Simulation summary

[r2SCAN meta-GGA] Au1 Ba1 F1 Se1 in Cmme: electronic contribution to the dielectric constant = 5.29, ionic dielectric constant ε_ion = 5.70, refractive index (RI) = 2.30, linear birefringence = 0.419, below-gap reflectance = 0.155, α_el = 13.3 Å³ per formula unit
[r2SCAN meta-GGA] BaCu2Se2 (barium copper selenide) in I4/mmm: electronic contribution to the dielectric constant = 9.35, ionic dielectric constant ε_ion = 13.7, refractive index (RI) = 3.06, linear birefringence = 0.063, below-gap reflectance = 0.257, α_el = 18.9 Å³ per formula unit
[r2SCAN meta-GGA] Bi2 Ge2 O7 in C2/m: electronic contribution to the dielectric constant = 4.36, ionic dielectric constant ε_ion = 15.9, refractive index (RI) = 2.09, linear birefringence = 0.145, below-gap reflectance = 0.124, α_el = 20.5 Å³ per formula unit
[r²SCAN and HSE06] Cu1 Mg2 O6 Te1 in P1: electronic contribution to the dielectric constant = 3.67, ionic dielectric constant ε_ion = 6.59, refractive index (RI) = 1.92, linear birefringence = 0.087, below-gap reflectance = 0.099, α_el = 12.0 Å³ per formula unit
[HSE06 hybrid DFT] PtIn6Ge2O9 in Fm-3m: electronic contribution to the dielectric constant = 5.99, refractive index (RI) = 2.45, linear birefringence = 0.000, below-gap reflectance = 0.176, α_el = 38.4 Å³ per formula unit
[HSE06 hybrid DFT] olivine NaYGeO4: electronic contribution to the dielectric constant = 2.95, refractive index (RI) = 1.72, linear birefringence = 0.037, below-gap reflectance = 0.070, α_el = 9.08 Å³ per formula unit
[r2SCAN meta-GGA] natroxalate (Na2C2O4): electronic contribution to the dielectric constant = 2.28, ionic dielectric constant ε_ion = 2.87, refractive index (RI) = 1.51, linear birefringence = 0.169, below-gap reflectance = 0.041, α_el = 6.64 Å³ per formula unit [experiment: refractive index 1.415 (at 589 nm, least principal value)]
[HSE06 hybrid DFT] CuPt-ordered In2AsP: electronic contribution to the dielectric constant = 10.2, refractive index (RI) = 3.20, linear birefringence = 0.012, below-gap reflectance = 0.274, α_el = 19.3 Å³ per formula unit
[r²SCAN and HSE06] Ag2SnF8 (silver tin fluoride) in C2/m: electronic contribution to the dielectric constant = 2.72, ionic dielectric constant ε_ion = 4.05, refractive index (RI) = 1.65, linear birefringence = 0.222, below-gap reflectance = 0.060, α_el = 13.4 Å³ per formula unit
[r²SCAN+U and HSE06] B6 Cr1 In1 O18 Sr6 in R-3: electronic contribution to the dielectric constant = 3.07, ionic dielectric constant ε_ion = 6.56, refractive index (RI) = 1.75, linear birefringence = 0.039, below-gap reflectance = 0.075, α_el = 37.5 Å³ per formula unit
[r²SCAN and r²SCAN+rVV10] BaHgS2 (barium mercury sulfide) in Pmc2_1: electronic contribution to the dielectric constant = 6.12, ionic dielectric constant ε_ion = 8.37, refractive index (RI) = 2.47, linear birefringence = 0.039, below-gap reflectance = 0.180, α_el = 16.7 Å³ per formula unit
[HSE06 hybrid DFT] Ag3Ni2F7 (silver nickel fluoride) in I4/mmm: electronic contribution to the dielectric constant = 2.79, refractive index (RI) = 1.67, linear birefringence = 0.012, below-gap reflectance = 0.063, α_el = 13.9 Å³ per formula unit
[r²SCAN and HSE06] Ba3 O9 Pt1 Ru1 Y1 in C2/m: electronic contribution to the dielectric constant = 4.82, ionic dielectric constant ε_ion = 16.9, refractive index (RI) = 2.19, linear birefringence = 0.220, below-gap reflectance = 0.140, α_el = 29.7 Å³ per formula unit
[r²SCAN+U and HSE06] CuZnNiF6 (copper zinc nickel fluoride) in P4_2nm: electronic contribution to the dielectric constant = 2.44, ionic dielectric constant ε_ion = 3.68, refractive index (RI) = 1.56, linear birefringence = 0.013, below-gap reflectance = 0.048, α_el = 7.82 Å³ per formula unit
[HSE06 hybrid DFT] MnRh2O4 in Fd-3m: electronic contribution to the dielectric constant = 5.76, refractive index (RI) = 2.40, linear birefringence = 0.000, below-gap reflectance = 0.170, α_el = 11.8 Å³ per formula unit
[r²SCAN and HSE06] Ag2 F8 Si1 in C2/m: electronic contribution to the dielectric constant = 2.71, ionic dielectric constant ε_ion = 3.83, refractive index (RI) = 1.65, linear birefringence = 0.277, below-gap reflectance = 0.060, α_el = 12.1 Å³ per formula unit
[r2SCAN meta-GGA] La2YInO6 (lanthanum yttrium indium oxide) in P2_1/c: electronic contribution to the dielectric constant = 4.34, ionic dielectric constant ε_ion = 24.0, refractive index (RI) = 2.08, linear birefringence = 0.052, below-gap reflectance = 0.123, α_el = 18.4 Å³ per formula unit
[HSE06 hybrid DFT] CrV2MoO6 (chromium vanadium molybdenum oxide) in R3: electronic contribution to the dielectric constant = 6.43, refractive index (RI) = 2.54, linear birefringence = 0.169, below-gap reflectance = 0.189, α_el = 16.1 Å³ per formula unit
[HSE06 hybrid DFT] Ca5AgO6 in C2/m: electronic contribution to the dielectric constant = 4.56, refractive index (RI) = 2.13, linear birefringence = 0.406, below-gap reflectance = 0.131, α_el = 21.2 Å³ per formula unit
[r²SCAN and HSE06] GdO2 (gadolinium oxide) in C2/m: electronic contribution to the dielectric constant = 3.83, ionic dielectric constant ε_ion = 9.56, refractive index (RI) = 1.96, linear birefringence = 0.099, below-gap reflectance = 0.105, α_el = 4.68 Å³ per formula unit
[HSE06 hybrid DFT] Cs2S2O6 in P63mc: electronic contribution to the dielectric constant = 2.30, refractive index (RI) = 1.51, linear birefringence = 0.016, below-gap reflectance = 0.042, α_el = 14.7 Å³ per formula unit [experiment: refractive index 1.5438 (at 589 nm, along c)]
[HSE06 hybrid DFT] K3 O8 V1 in I-42m: electronic contribution to the dielectric constant = 2.70, refractive index (RI) = 1.64, linear birefringence = 0.026, below-gap reflectance = 0.059, α_el = 14.7 Å³ per formula unit
[r2SCAN meta-GGA] BaTi2O5 (barium titanium oxide) in C2/m (remark: has imaginary modes): electronic contribution to the dielectric constant = 5.08, refractive index (RI) = 2.25, linear birefringence = 0.151, below-gap reflectance = 0.148, α_el = 14.0 Å³ per formula unit, ω_LO,max = 890 cm⁻¹
[HSE06 hybrid DFT] Al1 B1 Li2 O4 in P2_1/c: electronic contribution to the dielectric constant = 2.43, refractive index (RI) = 1.56, linear birefringence = 0.057, below-gap reflectance = 0.048, α_el = 6.23 Å³ per formula unit
[r2SCAN meta-GGA] CaTaF7 in P21/m: electronic contribution to the dielectric constant = 2.45, ionic dielectric constant ε_ion = 7.64, refractive index (RI) = 1.56, linear birefringence = 0.030, below-gap reflectance = 0.049, α_el = 8.44 Å³ per formula unit
[r2SCAN meta-GGA] Ca2HfSnN4 (calcium hafnium tin nitride) in P2/m: electronic contribution to the dielectric constant = 7.31, ionic dielectric constant ε_ion = 37.7, refractive index (RI) = 2.70, linear birefringence = 0.308, below-gap reflectance = 0.211, α_el = 16.9 Å³ per formula unit
[r²SCAN and r²SCAN+rVV10] As2 Ca1 S4 in P1: electronic contribution to the dielectric constant = 7.25, ionic dielectric constant ε_ion = 12.9, refractive index (RI) = 2.69, linear birefringence = 0.652, below-gap reflectance = 0.210, α_el = 26.6 Å³ per formula unit
[r2SCAN meta-GGA] chalcopyrite CuGaS2 in I-42d: electronic contribution to the dielectric constant = 7.43, ionic dielectric constant ε_ion = 2.33, refractive index (RI) = 2.73, linear birefringence = 0.007, below-gap reflectance = 0.215, α_el = 12.1 Å³ per formula unit [experiment: electronic permittivity 6.15 (chalcopyrite), refractive index 2.67 (chalcopyrite), size of the birefringence 0.0057 (ne < no)]